Computed values

[r2SCAN+rVV10] trigonal Zr2Cl3 (space group P-3m1): bulk modulus B = 42 GPa
[r2SCAN+rVV10] trigonal AlSiS3 (space group P-31m): bulk modulus B = 41 GPa
[r2SCAN] orthorhombic Pr5OsTl2 (space group Pbam): bulk modulus B = 52 GPa
[r2SCAN] trigonal Th2SiH2S (space group P-3m1): bulk modulus B = 102 GPa
[r2SCAN] tetragonal Fe3Ru3Al4Si6 (space group P-4n2): bulk modulus B = 195 GPa
[r2SCAN+rVV10] monoclinic LiAg3Si2O6 (space group C2/m): bulk modulus B = 176 GPa
[r2SCAN] hexagonal ScMgB4 (space group P6/mmm): bulk modulus B = 170 GPa
[r2SCAN+U] monoclinic Tl3Cu5O4 (space group P2_1/c): bulk modulus B = 23 GPa
[r2SCAN] tetragonal CaCoN (space group P4_2/mmc): bulk modulus B = 109 GPa
[r2SCAN+rVV10] trigonal AgRh2Ir3Sb4Te2Se6 (space group P3): bulk modulus B = 121 GPa
[r2SCAN+U] orthorhombic vanadium(IV) oxide (VO2) (space group Pbca): bulk modulus B = 215 GPa [observed: VO2 (monoclinic M1, P21/c): bulk modulus 194 GPa (single crystal, 300 K, single-crystal XRD equation of state)]
[r2SCAN+U] triclinic Ca3Y9Al18CrSiO48 (space group P1): bulk modulus B = 178 GPa
[r2SCAN+rVV10] trigonal HgTe4 (space group P3_121): bulk modulus B = 24 GPa
[r2SCAN+rVV10] tetragonal WMo2Sb4AsTe2 (space group I4/mmm): bulk modulus B = 127 GPa
[r2SCAN] Ba4ZrAs4 (space group P21/c): bulk modulus B = 34 GPa
[r2SCAN+rVV10] Ba2AuAs (space group R-3m): bulk modulus B = 29 GPa